Calculated properties

According to DFT (r2SCAN), Rb₂CoNi₂S₄ [Fmmm] has a largest on-site spin moment of 1.069 μB.
According to vdW-DF2, Cs₂RbFeF₆ [Fm-3m] has a largest on-site spin moment of 4.135 μB.
At the DFT (r2SCAN) level, Gd₃Au₃Bi₄ [I-43d] shows a largest on-site spin moment of 7.076 μB.
At the DFT (r2SCAN) level, a (0001) film of MnAu3 (about 9 Å thick, with Cu for the outermost Au) shows a largest on-site spin moment of 4.498 μB.
According to BLYP, the (11-20) surface plane of RbCrSe₂ [R3m] (3.8 Å thin film) has a largest on-site spin moment of 3.208 μB.
At the DFT (r2SCAN) level, MnSe₂O₅ [C2/c] shows a largest on-site spin moment of 4.387 μB.
At the DFT (r2SCAN) level, the (001) surface plane of GdP₅ [P2₁/m] (15.5 Å thin film) shows a largest on-site spin moment of 7.075 μB.
At the TASK level, substitutional hafnium on the indium site (Hf_In) in AgInSiSe₄ [I-4] (1-in-5 replacement) shows a largest on-site spin moment of 0.645 μB.
According to DFT-PBEsol, MnIn₂HfO₆ [R3] has a largest on-site spin moment of 4.323 μB.
At the hybrid DFT (HSE06) level, CrAg3S4 [Fmm2] shows a largest on-site spin moment of 2.018 μB.
According to HSE12, Fe3O4 [I41/amd] has a largest on-site spin moment of 4.084 μB. Experimentally, Fe3O4 (Fd-3m) has an ordered moment of 3.82 μB (for Fe, A site, polarized neutron diffraction).
According to DFT (r2SCAN), MnBi₂Te₄ [P-1] (remark: not the ground state) has a largest on-site spin moment of 4.553 μB. Experiment gives MnBi2Te4 (R-3m) an ordered moment of 4.04 μB (for Mn, 10 K, neutron powder diffraction).
At the rev-vdW-DF2 level, RhSe₂O₈ [C2/m] shows a largest on-site spin moment of 0.543 μB.
According to HISS, Ni₈N [Fm-3m] (remark: doubtful: the cells may be in different spin or electronic states, so their differences needn't come from the stated change) has a largest on-site spin moment of 0.851 μB.
At the hybrid DFT (HSE06) level, K2UBr6 [Fm-3m] shows a largest on-site spin moment of 1.944 μB.
At the HSE06+D3(BJ) level, substitutional indium on the lead site (In_Pb) in BaPb₂C₂O₆F₂ [R-3m] (1-in-8 replacement) (remark: doubtful: the result may have an error that comes from the set-up or the analysis) shows a largest on-site spin moment of 0.190 μB.